DFT results

compound  symmetry  case  method  remark  result  lab value
In2Ga4As5Sb  Pm  neutral As-on-Ga antisite (site 2 of 4), 24-atom cell, from the pure elements  DFT (r2SCAN)  -  defect formation energy 2.08 eV  -
HfSnSSe3  Pm  sheet, 2 layers  r2SCAN+rVV10  -  cleavage energy 0.29 J/m²  -
Ga4AlN5  Imm2  O substituting for N (next to 4 Ga), 1 in 25  PBEsol+D3  -  computed widest gap near the Fermi level 2.065 eV; computed gap between filled and empty levels 0.000 eV  Al0.2Ga0.8N (alloy, P63mc): band gap 3.81 eV (film, photoluminescence peak)
Ca5In  P-1  -  hybrid DFT (HSE06)  -  computed band gap 0.00 eV  -
InGa2N2As  No. 156  neutral arsenic vacancy, calculated in a cell of 24 atoms  DFT (r2SCAN)  -  mean outward shift of the defect site's first shell of neighbours -0.187 Å; largest shift of a host atom 0.268 Å  -
La2Ir4NiGe3  No. 115  platinum-on-iridium substitution (site 2 of 3), 1 of 12 replaced  DFT (r2SCAN)  -  substitution energy -0.22 eV  -
Sc2CuGa2  No. 127  (100) facet, 6.4 Å thick  DFT (r2SCAN)  -  computed band gap 0.00 eV  -
Rb5H3Cl2  No. 12  -  PET-OMAD-S (machine-learned potential)  -  volume 29.8 Å³ per atom  -
CdI2  -  two-dimensional crystal  GAM  -  ionization potential 6.29 eV  -
YSc4GaN6  P2/m  neutral N vacancy (site 4 of 4), 24-atom cell  DFT (r2SCAN)  -  mean outward shift of the defect site's first shell of neighbours 0.067 Å; largest shift of a host atom 0.185 Å  -
La3Rh2In3  P31m  neutral In-on-Rh antisite, 24-atom cell  DFT (r2SCAN)  -  density of states within about 0.4 eV of the Fermi level 0.661 states/eV per atom  -
Mg2ZrO4  C2/m  (010) surface, 6.6 Å film  hybrid DFT (HSE06)  -  electron affinity 1.67 eV  -
GaO  No. 71  (100) facet, 9.8 Å thick  DFT-LDA  doubtful: it includes the strain energy of another functional's geometry  surface energy 1.19 J/m²  -
ordered Ba0.5Sr0.5ZrO3  No. 121  (100) facet, 5.8 Å thick  DFT (PBEsol)  -  mean distance to the nearest neighbour 2.102 Å; distance between the film's outermost nuclei 4.723 Å; shortest distance between two atoms 1.919 Å  -
V2HfMoO8  Cmm2  (010) surface, 10.0 Å film  DFT-LDA  -  density of states within about 0.2 eV of the Fermi level 0.580 states/eV per atom; spin polarisation near the Fermi level 49.92 %; largest spin moment on one atom 1.374 μB  -
YB6  No. 221  (110) facet, 8.6 Å thick  DFT (PBEsol)  -  computed band gap 0.00 eV  -
KMgCl3  P4/mbm  neutral Cl vacancy (4-fold site), 40-atom cell, from the pure elements  r2SCAN+rVV10  -  defect formation energy 4.93 eV  -
ordered Cd0.75Zn0.25S0.125Se0.875  No. 156  neutral cadmium interstitial, calculated in a cell of 48 atoms  hybrid DFT (HSE06)  -  computed widest gap near the Fermi level 0.887 eV; computed gap between filled and empty levels 0.455 eV  -
Ta3Mo4  I4/mmm  (001) surface, 11.2 Å film  TASK  -  work function 3.07 eV  -
ordered SnS1.5Te0.5  No. 6  -  rev-vdW-DF2  -  density of states within about 0.4 eV of the Fermi level 0.186 states/eV per atom  -
CdSiSb2  No. 122  -  TASK  -  computed smallest direct gap 1.016 eV  -
Zr3Zn4Se  No. 140  indium-on-zinc substitution, 1 of 16 replaced  DFT (PBEsol)  -  substitution energy 0.39 eV  -
La8GeSe4S3  R-3m  neutral Se vacancy (site 1 of 2), 32-atom cell, from the pure elements  DFT (PBEsol)  -  defect formation energy 4.23 eV  -
PdF4  -  cobalt-on-palladium substitution in a sheet, 1 of 4 replaced  DFT (r2SCAN)  -  lattice constant a 4.648 Å; lattice constant b 5.404 Å; height between the outermost atoms 3.145 Å; mean distance from the doped site to its 6 nearest neighbours 1.879 Å; change in area per atom -0.083 %  -